Calculated properties

Measurements on LuAuSn (F-43m) find a volume of 23.58 Å³/atom (diffraction).
Q: What does SCAN give for half-Heusler LuAuSn?
A: The V/N is 23.3 Å3/atom.

Q: What does r2SCAN+D3(BJ) give for Na4SeSO8 (F222) (-3.6% [100] uniaxial strain)?
A: The V/N is 12.7 Å3/atom.

Task: estimate the MACE-MPA-0 (machine-learned potential) result for Sn4P3 (R-3m) (-0.75% uniaxial strain along [11-20]).
Answer: V/N 23.6 Å3/atom

Q: What does optB88-vdW give for TaNbC2 (P4/mmm)?
A: The V/N is 11.3 Å3/atom.

Q: What does revTPSS give for hafnium carbide (P6_3mc)?
A: The V/N is 14.2 Å3/atom.

Q: What does GGA-PBEsol give for MnCo7 (P4/mmm)?
A: The V/N is 10.3 Å3/atom.

Experiment gives NiMn (Pm-3m) a volume of 13.23 Å³/atom (diffraction).
Task: estimate the MACE-MPA-0 (machine-learned potential) result for B2 NiMn (Pm-3m).
Answer: V/N 12.6 Å3/atom

Q: What does GGA-PBEsol give for MnCo2 (P-3m1) (at 5 GPa)?
A: The V/N is 9.8 Å3/atom.

Task: estimate the GGA-PBE result for BST50 (Fm-3m).
Answer: V/N 12.7 Å3/atom

Q: What does SevenNet-0 (machine-learned potential) give for Ca2Br3I (P-6m2)?
A: The V/N is 42.8 Å3/atom.

Q: What does GGA-PBE give for Ga2NP (R3m)?
A: The V/N is 16.1 Å3/atom.

Q: What does GFN1-xTB (tight binding) give for SiGe (P3m1) (at 2 GPa)?
A: The V/N is 22.5 Å3/atom.

Q: What does r2SCAN meta-GGA give for Pb6SeS2Te3 (P31m)?
A: The V/N is 39.4 Å3/atom.

Measurements on MoAl3 (Cm) find a volume of 15.11 Å³/atom (diffraction).
Q: What does MACE-MPA-0 (machine-learned potential) give for D022 MoAl3?
A: The V/N is 14.6 Å3/atom.

Q: What does PET-OMat-S (machine-learned potential) give for scandium niobate (Cmmm) (+1.5% [010] uniaxial strain)?
A: The V/N is 12.4 Å3/atom.

Q: What does GGA-PBEsol give for IrWO5 (Amm2) (+2% [010] uniaxial strain)?
A: The V/N is 13.1 Å3/atom.

Task: estimate the GGA-PBEsol result for InAlAsP (Pmn2_1).
Answer: V/N 24.1 Å3/atom

Task: estimate the GFN1-xTB (tight binding) result for In2GaAlN4 (Pm) (+1% uniaxial strain along [001]).
Answer: V/N 15.0 Å3/atom

Task: estimate the PBE+D3(BJ) result for NbVO4 (P-6m2).
Answer: V/N 11.4 Å3/atom

Q: What does GGA-PBE give for MgZnMo2O8 (P2)?
A: The V/N is 11.3 Å3/atom.

Experimentally, unstrained V5B2Si (I4/mcm) has a volume of 11.38 Å³/atom (diffraction).
Q: What does PET-OMat-S (machine-learned potential) give for V5B2Si T2 phase (biaxially strained by -0.8% in the (100) plane)?
A: The V/N is 11.1 Å3/atom.

Task: estimate the PET-OMAD-S (machine-learned potential) result for AuGaO2 (P63/mmc).
Answer: V/N 11.9 Å3/atom

Q: What does SevenNet-0 (machine-learned potential) give for LuYAl2O6 (P4/mmm) (at 1.5 GPa)?
A: The V/N is 10.0 Å3/atom.

Experiment gives LaCu2 (P6/mmm) a volume of 20.81 Å³/atom (diffraction).
Q: What does GGA-PBE give for LaCu2 (P6/mmm)?
A: The V/N is 21.3 Å3/atom.